* bismuth(III) telluride, ultrathin sheet: HSE computed smallest direct gap 1.803 eV
* NaInSe2 (I-42d): DFT-LDA harmonic mean of the directional hole effective masses 0.457 m_0
* MgCdZn2S3Te (Pmm2), 1/1 SL: PBE+D3(BJ) average electron effective mass 0.15 m_0
* Ba2F2IBr (P4mm), 1/1 SL: r²SCAN εs 8.8
* HfZr2MoC2N2 (Cm), 1/1 SL: DFT-LDA density of states within about 0.4 eV of the Fermi energy 0.450 states/eV per atom
* rutile titania (P42/mnm): rigid-ion Morse (force field) average volume per atom 10.5 A^3/atom [measured: volume 10.38 Å³/atom (diffraction)]
* Fe2Co2NiPt (P4mm), 2/2 SL: GGA-PBEsol ΔHf 0.01 eV atom⁻¹
* HfZrCoP (P-1), 2/2 SL: GGA-PBE ΔHf -0.95 eV atom⁻¹
* Mn2Fe2CoNi (P4mm), 2 + 2 superlattice: PET-OMat-S (machine-learned potential) average volume per atom 11.7 A^3/atom
* ordered In0.5Ga0.5S, ultrathin sheet: PBE+D3(BJ) (remark: doubtful) ionization potential (IP) 6.55 eV
* ScBiSe2Te, ultrathin sheet, bilayer, 180° twist, Te on top of Sc: r²SCAN (remark: doubtful) ionization potential (IP) 6.53 eV
* BiSbTe3, sheet, two layers, turned 180°, Te over a deeper Te: r²SCAN computed smallest direct gap 0.711 eV
* Cd4S2TeSe (I-42m): GGA-PBE average volume per atom 29.8 A^3/atom
* GeBi2Te4, ultrathin sheet: r²SCAN (remark: doubtful) conduction band minimum below the vacuum level 4.11 eV
* Fe2CoNiB4 (Pm), 1 + 1 superlattice: SevenNet-0 (machine-learned potential) average volume per atom 7.9 A^3/atom
* molybdenum(IV) sulfide, ultrathin sheet, bilayer, parallel stacking, S above a hollow site: PBE+D3(BJ) (remark: doubtful) ionization potential (IP) 5.35 eV
* layered perovskite Li2SrTa2O7 (I4/mmm): SevenNet-0 (machine-learned potential) ΔHf -2.84 eV atom⁻¹
* TaMoAs2 (P21/m): GGA-PBE average nearest-neighbor distance around Ta (CN = 6) 2.674 Å
* VS2, sheet, two layers, parallel, S over V: PBE+D3(BJ) cell parameter a 3.129 Å, mean nearest-neighbour distance 2.333 Å, thickness between the outermost atoms 8.817 Å, spacing d between monolayer centers in the bilayer 5.854 Å
* ScTlSe2 (R-3m): HSEsol (remark: doubtful: the k-points may have missed a band edge, or a crossing of bands) computed electronic band gap 1.05 eV
* TiPd2NiSi4 (Pm): WC (remark: doubtful: it includes the strain energy of another functional's geometry) ΔHf -0.49 eV atom⁻¹
* Th2N2BrCl (P21/m), 2/2 SL: PET-MAD-S 1.6 (machine-learned potential) ΔHf -2.39 eV atom⁻¹
* TaNbW2Ge2Si6 (Pc), 2/2 SL: PET-MAD-S 1.6 (machine-learned potential) average volume per atom 14.3 A^3/atom
* InAlO3 (Cm): revPBE average electron effective mass 0.24 m_0
* In3GaTeSeS2 (P3m1), 3/3 SL: PBE+D3(BJ) ΔHf -0.49 eV atom⁻¹
* WS2 (P63/mmc): GGA-PBE harmonic mean of the directional hole effective masses 0.630 m_0 [measured: WS2 (single layer, P63/mmc): hole mass 0.39 m_e (monolayer, film, 300 K, parabolic fit of ARPES bands)]
* MnPtTe2 (Pmma): PET-OMat-S (machine-learned potential) incompressibility 70 GPa
* AlZnFe2Co4 (P4/mmm), 1/1 SL: GGA-PBEsol ΔHf -0.16 eV atom⁻¹
* Bi2S3, sheet, two layers, parallel, S over a deeper S: HSE06+D3(BJ) computed smallest direct gap 1.299 eV
* Ga6P5As (Cm): GGA-PBE (remark: doubtful) average electron effective mass 0.31 m_0
* InGaAl2N4 (P3m1), 2 + 2 superlattice: PBE0@PBE computed electronic band gap 2.78 eV
* aluminum arsenide: PET-MAD-S 1.6 (machine-learned potential) Vickers hardness (empirical model) 6.041 GPa, polycrystalline longitudinal sound velocity 5.737 km/s, transverse elastic wave velocity in the polycrystal 3.292 km/s, elastic-constant Debye temperature TD 383.3 K [measured: Knoop hardness 5 GPa, longitudinal speed of sound 5.7 km/s (approximate, derived from GaAs/AlAs superlattice line frequencies with elastic model, along growth axis, Raman folded acoustic phonons), Debye temperature 417 K (sphalerite)]